r²SCAN gives the zirconium tantalum carbide Zr$_{3}$TaC$_{4}$ [Pm$\bar{3}$m] a DOS near E$_{F}$ (about ±0.2 eV) of 0.177 states/eV per atom. r²SCAN predicts that CaMg$_{4}$Sc intermetallic [F$\bar{4}$3m] (at the lattice parameters of CaMg$_{4}$Y) has a DOS near E$_{F}$ (about ±0.2 eV) of 0.755 states/eV per atom. GGA-PBEsol gives ε-FeSi [P213] an average volume per atom of 10.7 Å3/atom. GGA-PBEsol predicts that ordered CdTe$_{0.75}$Se$_{0.25}$ [P$\bar{4}$3m] (+5.4% [001]/[110] shear strain) has a CBM effective mass of 0.05 m_0. LDA gives ordered Cd$_{0.2}$Zn$_{0.8}$Se [I$\bar{4}$m2] a hole effective mass m$_{h}$* harmonically averaged over directions of 0.189 m_0. PET-OMat-S (machine-learned potential) gives MoAl4 [Immm] (at 2 GPa) an average volume per atom of 17.6 Å3/atom. PBE+U gives the calcium europium zinc germanide CaEuZn$_{3}$Ge$_{6}$ [Cmcm] a maximum atom-resolved spin moment of 6.710 μB. GGA-PBEsol predicts that the calcium molybdenum iron silicide Ca$_{2}$MoFeSi$_{2}$ [P$\bar{4}$m2] (under an applied pressure of 6 GPa) has a unit cell dimension a of 3.849 Å, a unit-cell edge length c of 7.314 Å, a mass per unit volume of 4.415 g/cc, a nearest-neighbor distance averaged over all atoms of 2.608 Å, a minimum distance from Ca to its nearest neighbors of 2.897 Å and a d$_{max}$ from Ca to its first coordination shell of 3.178 Å. GGA-PBEsol gives zinc-blende ZnSe (uniaxial strain ε = +2.4% along [110]) an average volume per atom of 22.6 Å3/atom. Experiment gives unstrained ZnSe (F-43m) a volume of 22.55 Å³/atom (diffraction). GGA-PBE gives an atomically thin sheet of indium gallium sulfide InGaS$_{3}$ (at the lattice parameters of InGaSe$_{3}$) a calculated E$_{g}$ of 0.66 eV. PBE+D3(BJ) predicts that ReW$_{3}$S$_{2}$Se$_{6}$ [Pm] (ε$_{biax}$ = +1.5% in the (001) plane) has an average volume per atom of 19.5 Å3/atom. GGA-PBE predicts that TiSi$_{3}$O$_{8}$ [R3m] has a hole effective mass m$_{h}$* harmonically averaged over directions of 1.453 m_0. GGA-PBEsol predicts that the ruthenium nickel silicide RuNiSi$_{2}$ [P2$_{1}$] (under uniaxial strain of -3% in the [001] direction, other dimensions fixed) has a calculated E$_{g}$ of 0.00 eV. GGA-PBEsol predicts that Al$_{4}$N$_{3}$As [Pmm2] has a calculated E$_{g}$ of 0.00 eV. GGA-PBEsol gives GaAlN2 [R3m] (+3% biaxial strain in the (11-20) plane) a calculated minimum direct band gap of 2.089 eV. rigid-ion Morse (force field) predicts that the barium aluminum zirconium oxide BaAl$_{2}$ZrO$_{6}$ [Imm2] has an average volume per atom of 11.0 Å3/atom.